crystal & symmetry & experiment & functional & volume per atom [Å³/atom] \\
\hline
HfRh & P4/mmm & HfRh (Pm-3m): volume = 16.80 Å³/atom (diffraction) & TM & 17.0 \\